Computed values

Crystal	Symmetry	System	Theory	Remark	Result	lab value
tetragonal Ta<sub>2</sub>W<sub>3</sub>	I4/mmm, no. 139	-	HSE06	-	density of states within about 0.2 eV of the Fermi level 0.463 states/eV per atom; shear modulus (Hill average) 100.2 GPa; Young's modulus (Hill average) 268.2 GPa; elastic constant C11 458.0 GPa; elastic constant C12 190.7 GPa; elastic constant C13 188.1 GPa	Ta0.4W0.6 (alloy, Im-3m): Young's modulus = 290 GPa (polycrystal, powder metallurgy, read from smoothed curve)
tetragonal Dy<sub>2</sub>CuGa	P4/mmm, no. 123	under uniaxial strain of -0.75% in the [001] direction	HSE06	not the ground state	calculated band gap 0.0 eV	-
CaV2Se4	C2/m	-	PBEsol	-	net moment 0.6 μB per atom	-
monoclinic Ca<sub>2</sub>Nb<sub>2</sub>O<sub>7</sub>	C2/m, no. 12	-	MACE-MPA-0 (machine-learned potential)	-	lowest optical phonon at the zone centre (negative if imaginary) 80.04 cm⁻¹	-
tetragonal Ti<sub>2</sub>CoAl<sub>5</sub>	P4/mmm, no. 123	-	LDA	doubtful: the smearing may have much effect on the result	net moment 0.0 μB per atom	-
tetragonal Bi	I4/mmm, no. 139	-	PBEsol	-	volume 30 Å³ per atom	Bi (R-3m): volume = 35.07 Å³/atom (78 K, diffraction)
cubic Ba<sub>2</sub>CdSeO<sub>6</sub>	Fm-3m, no. 225	-	HSE06	-	energy of formation -1.8 eV per atom	-
ScZr4Tl5	P4/mmm	-	r2SCAN	-	calculated band gap 0.0 eV	-
orthorhombic Mn<sub>2</sub>W<sub>3</sub>Sn	Cmmm, no. 65	-	PET-OMat-S (machine-learned potential)	-	shear modulus (Hill average) 75.36 GPa; Young's modulus (Hill average) 197.0 GPa; Poisson's ratio (Hill average) 0.307; longitudinal speed of sound in a polycrystal 4.399 km/s; transverse speed of sound in a polycrystal 2.321 km/s; elastic Debye temperature 310.3 K	-
MnCu2Ga	Fm-3m	started as Fm-3m	r2SCAN-L	-	volume 13 Å³ per atom	-
Mg2GeO4	I-42d	-	PBEsol	-	volume 12 Å³ per atom	Mg2GeO4 (Fd-3m): volume = 10.01 Å³/atom (diffraction)
Hf2PtSe6	R-3	-	HSE06+D3	-	calculated band gap 1.4 eV	-